Computed values

compound & space group & case & method & remark & result & experimental value \\
\hline
trigonal CsTa₃O₁₂Se₂ & P-3m1 & - & r²SCAN0 & - & computed smallest direct gap 5.36 eV & - \\
hcp Y & - & - & revTPSS & - & atomic volume 32.3 Å³/atom & volume 33.18 Å³/atom (diffraction) \\
orthorhombic CuSe₃Br & Pmna & - & LAK & - & computed band-gap energy 1.28 eV & CuSe3Br (phase not stated): optical gap 2.0 eV (single crystal, 298 K, approximate value, spectral reflectance) \\
titanite-type CaSi2O5 & C2/c & - & revPBE & - & atomic volume 10.6 Å³/atom & volume 10.00 Å³/atom (diffraction) \\
CdSb-type ZnSb & - & single point on the r2SCAN geometry & CAM-B3LYP & - & computed smallest direct gap 3.04 eV & - \\
ferroelectric NaNO₂ & - & - & PBE0 & - & maximum Gamma-point phonon wavenumber with the LO-TO correction 1476 cm-1 & - \\
C15 Zn₂Hf & Fd-3m & - & rVV10 & - & longitudinal sound velocity 4.29 km s⁻¹; transverse sound velocity v_t 2.37 km s⁻¹; θ_Debye 307 K & Debye temperature 289 K (cubic Laves phase, MgCu2 type, polycrystal, calorimetric, at 0 K, zero field) \\
marcasite-type CrSb₂ & - & - & HSE06+D3 & D3 may have made this false & m_spin(Cr) 3.28 μB & ordered moment 1.94 μB (marcasite, for Cr, neutron diffraction) \\
orthorhombic Ca₂Ge & - & - & HSE06+D3 & - & computed band-gap energy 0.58 eV & - \\
orthorhombic YbCl₂ & Pbca & - & PBE0 & - & a-axis length 6.754 Å; unit-cell edge length b 13.295 Å; lattice constant c 6.970 Å & a = 6.7, b = 13.18, c = 6.96 Å (diffraction, on the paper's own axes) \\
orthorhombic InSmBa₂Se₅ & Cmc2₁ & - & PBE+D3 & - & a-axis length 4.289 Å; unit-cell edge length b 18.781 Å; lattice constant c 13.233 Å & a = 4.287, b = 18.805, c = 13.25 Å (153 K, diffraction, on the paper's own axes) \\
tetragonal ZrGeO₄ & I4₁/a & - & r²SCAN0 & - & E_f -2.87 eV/atom & - \\